Computed values

r2SCAN predicts that Co4Rh (I4/m) (+2% biaxial strain in the (001) plane) (remark: doubtful: two programs disagree under PBEsol) has a mean in-plane stress (negative in compression) of 3.454 GPa. PET-OMAD-S (machine-learned potential) gives Mg3STe2 (P-3m1) a lowest zone-centre optic mode frequency (negative when imaginary) of 68.16 1/cm. PBEsol predicts that Cu5Si (P-62m) (-3% uniaxial strain along [11-20], other dimensions held) (remark: without LO-TO splitting) has a highest-frequency Γ mode without LO–TO splitting of 309 1/cm. PBEsol+SOC predicts that HfFe2Pd9 (P-3m1) (remark: not the ground state; doubtful: it includes the strain energy of another functional's geometry) has a mixing enthalpy with respect to Pm-3m FePd3 and Pm-3m HfPd3 of 15.79 meV per atom. MN12-SX predicts that MgZnO2 (magnesium zinc oxide) (Pmmn) ((100)-plane biaxial strain: +2%) has a calculated E_gap of 4.17 eV. When Mg0.5Zn0.5O (alloy) is measured, the band gap is 4.5 eV (film). PBEsol gives Be2SbN3 (Cmc21) an orientationally averaged refractive index in the long-wavelength limit of 2.538. MACE-MPA-0 (machine-learned potential) predicts that ZnInAsSe (R3m) ((0001)-plane biaxial strain: +1%) has an E_strain of 1.769 meV per atom and a mean in-plane stress (negative in compression) of 1.041 GPa. LDA gives WReS3Se (P3m1) a DOS within ~0.2 eV of EF of 0.472 states/eV per atom. HSE06 gives NiYScSiO6 (R3) a magnetic moment per atom of 0.20 μB/atom. r2SCAN+D3(BJ) gives Mg2Ga2S5 (magnesium gallium sulfide) (P-3m1) (remark: without LO-TO splitting) a highest-frequency Γ mode without LO–TO splitting of 476 1/cm. HSE06 predicts that Li4OBr2 (I4/mmm) has a calculated direct gap Eg,dir of 6.176 eV. PBEsol gives Hf2ZrWN4 (hafnium zirconium tungsten nitride) (P3m1) a mean atomic volume of 11.1 Å³/atom. HISS predicts that the Ca-Mg-Ag compound Ca3MgAg2 (P4/mmm) has a mean atomic volume of 28.6 Å³/atom. r2SCAN predicts that the Au-Zn compound AuZn5 (P-62m) ((0001)-plane biaxial strain: -1.5%) has a lowest zone-centre optic mode frequency (negative when imaginary) of 79.39 1/cm. HSE06 predicts that MgO2 (magnesium oxide) (Pa-3) has a calculated direct gap Eg,dir of 6.689 eV. Measurements on MgO2 (Pa-3) find an optical gap of 4.41 eV (nanostructure, UV-Vis absorption). PBEsol gives the Ta-Zn-Al compound TaZnAl2 (I-4m2) a lowest zone-centre optic mode frequency (negative when imaginary) of 134.3 1/cm. HSE06 gives NbMo4Pt2Al (P-4m2) a DOS within ~0.2 eV of EF of 0.607 states/eV per atom. PET-OMat-S+D3(BJ) (machine-learned potential) gives LiYCl4 (lithium yttrium chloride) (C2/m) a mean atomic volume of 24.6 Å³/atom. HSE06 gives ZnPd2Cu (Fm-3m) (-1.6% biaxial strain in the (110) plane) a mean atomic volume of 13.5 Å³/atom. MACE-MPA-0 (machine-learned potential) predicts that the Pt-Al compound Pt2Al (Fm-3m) has a mean atomic volume of 16.4 Å³/atom. PBEsol predicts that LiFeCl4 (lithium iron chloride) (I-4) has a formation energy from the elements of -1.14 eV atom⁻¹. PBEsol gives CsKRb2Te2 (P-3m1) a static εr of 14.6. PBEsol predicts that In3GaP2Sb2 (C2) has a mean atomic volume of 28.1 Å³/atom. r2SCAN gives Au2In2BiSb (gold indium bismuth antimonide) (P-4m2) ((001)-plane biaxial strain: +1%) an out-of-plane strain normal to (001) of -1.165 %.